DFT results

When Cu3LiSSe (P3m1) is calculated with r2SCAN (remark: doubtful), the mean electronic relative permittivity is 7.170 and the long-wavelength refractive index (mean over directions) is 2.678.
When the sodium lanthanum ruthenium hydride NaLaRuH6 (F-43m) is calculated with LDA, the mean electronic relative permittivity is 5.542, the long-wavelength refractive index (mean over directions) is 2.354 and the birefringence (extraordinary less ordinary index) is 0.000.
When Ag2O6PV (C2/m) (under biaxial strain of -1% in the (010) plane) is calculated with r2SCAN, the mean electronic relative permittivity is 4.685 and the long-wavelength refractive index (mean over directions) is 2.165.
When the strontium bismuth oxide SrBi2O6 (P-31m) is calculated with r2SCAN+D4, the mean electronic relative permittivity is 4.058 and the long-wavelength refractive index (mean over directions) is 2.014.
We ran PBEsol on AsP3 (R3) (remark: doubtful) and found that its mean electronic relative permittivity is 22.36 and its long-wavelength refractive index (mean over directions) is 4.729.
When Cs2NaInBr3Cl3 (Fmm2) is calculated with LDA, the mean electronic relative permittivity is 3.208 and the long-wavelength refractive index (mean over directions) is 1.791.
We ran PBEsol on Br5IRb2Zr (I4mm) and found that its mean electronic relative permittivity is 3.827, its long-wavelength refractive index (mean over directions) is 1.956 and its birefringence (extraordinary less ordinary index) is 0.045.
When Y2SeS2 (C2/c) is calculated with r2SCAN, the mean electronic relative permittivity is 5.796 and the long-wavelength refractive index (mean over directions) is 2.407.
We ran PBEsol on the magnesium cadmium zinc telluride Mg2Cd2ZnTe5 (Imm2) (remark: doubtful) and found that its mean electronic relative permittivity is 7.383, its mean lattice thermal conductivity at 300 K is 4.039 W/(m K), its mean lattice thermal conductivity at 300 K with a single isotope of each element is 4.111 W/(m K) and its long-wavelength refractive index (mean over directions) is 2.717.
When KNaNb2O6 (potassium sodium niobate) (R3m) is calculated with BLYP, the mean electronic relative permittivity is 5.279, the long-wavelength refractive index (mean over directions) is 2.298 and the birefringence (extraordinary less ordinary index) is -0.111. In the lab, KNaNb2O6 (alloy, Amm2) shows an electronic permittivity of 4.8 (99% dense, 295 K, oscillator fit to infrared reflectivity and THz spectra). In the lab, Na0.5K0.5NbO3 (alloy, Amm2) shows a refractive index of 2.23 (film, at 670 nm, along c, 298 K, approximate value, waveguide refractometry).
We ran PBEsol on Cs2PdH4 (P42/mnm) and found that its mean electronic relative permittivity is 3.053, its long-wavelength refractive index (mean over directions) is 1.747 and its birefringence (extraordinary less ordinary index) is 0.021.
When Sr4PbTe4Se (Cm) is calculated with PBEsol, the mean electronic relative permittivity is 7.934 and the long-wavelength refractive index (mean over directions) is 2.817.